Calculations on hexagonal diamond Si in No. 194 with PET-OMat-S (machine-learned potential) yield an average volume per atom of 20.4 Å³ per atom. Experimentally, Si (Fd-3m) has a volume of 20.02 Å³/atom (298 K, diffraction). Calculations on RbKMgSnTe4 in I222 with MACE-MPA-0 (machine-learned potential) yield an average volume per atom of 37.9 Å³ per atom. With r²SCAN, we obtain for tetragonal Co4AgRu5 in No. 123 (remark: doubtful) an average volume per atom of 12.8 Å³ per atom. With rev-vdW-DF2, we obtain for trigonal WV3S2Se6 in No. 156 an average volume per atom of 19.5 Å³ per atom. With r²SCAN+D3(BJ), we obtain for trigonal HfSnS2Te2 in No. 164 (-1% (0001) biaxial strain) an average volume per atom of 26.0 Å³ per atom. Calculations on hexagonal Zr3Rh2Ga4 in No. 174 with HSE yield an average volume per atom of 17.1 Å³ per atom. Calculations on hexagonal SrAgSn in No. 189 with r²SCAN yield an average volume per atom of 26.9 Å³ per atom. With HSE06+D3(BJ), we obtain for rhombohedral ordered Ta0.5Nb0.5S2 in No. 160 an average volume per atom of 17.8 Å³ per atom. Calculations on tetragonal NaCuBi2O2S2 in No. 115 with r²SCAN+D3(BJ) yield an average volume per atom of 16.8 Å³ per atom. Calculations on tetragonal MnPt3 in No. 123 with r²SCAN yield an average volume per atom of 15.0 Å³ per atom. As measured, MnPt3 (Pm-3m) has a volume of 14.83 Å³/atom (diffraction). With GGA-PBEsol, we obtain for VMoPd10 in C2/m an average volume per atom of 14.4 Å³ per atom. Calculations on trigonal ordered Hf0.5Ti0.5SeTe in No. 156 (under 1.5 GPa pressure) with rev-vdW-DF2 yield an average volume per atom of 24.8 Å³ per atom. Calculations on zinc-blende ZnPo with PET-MAD-S 1.6 (machine-learned potential) yield an average volume per atom of 31.6 Å³ per atom. When it is measured, the volume is 31.39 Å³/atom (diffraction). With r²SCAN, we obtain for rhombohedral Ru2RhNi2Ga5 in No. 166 (+1% axial strain in the [0001] direction) an average volume per atom of 13.0 Å³ per atom. With r²SCAN, we obtain for monoclinic AuCuO in No. 11 (+1% (100) biaxial strain) an average volume per atom of 15.1 Å³ per atom. With MACE-MPA-0 (machine-learned potential), we obtain for tetragonal Hf2Ni2AlAs in No. 122 (+2% axial strain in the [001] direction) an average volume per atom of 17.1 Å³ per atom.